PBEsol run on defect chalcopyrite ZnGa2Se4 (I-4, tetragonal), [110], [001] shear strain component = +1.5% finished: theoretical direct band gap = 1.405 eV; vs expt.: unstrained ZnGa2Se4 (I-4): band gap = 2.47 eV (powder, 295 K, diffuse reflectance)
r2SCAN run on TiSiC2 (P63mc, hexagonal), -3% (0001) biaxial strain finished: theoretical direct band gap = 0.913 eV
GFN1-xTB (tight binding) run on W4S3Se5 (P3m1, trigonal), ε_biax = +2% in the (0001) plane, all other strains zero finished: theoretical direct band gap = 1.254 eV
GW (G0W0@LDA) run on Na3ClI2 (P-3m1) finished: theoretical direct band gap = 5.218 eV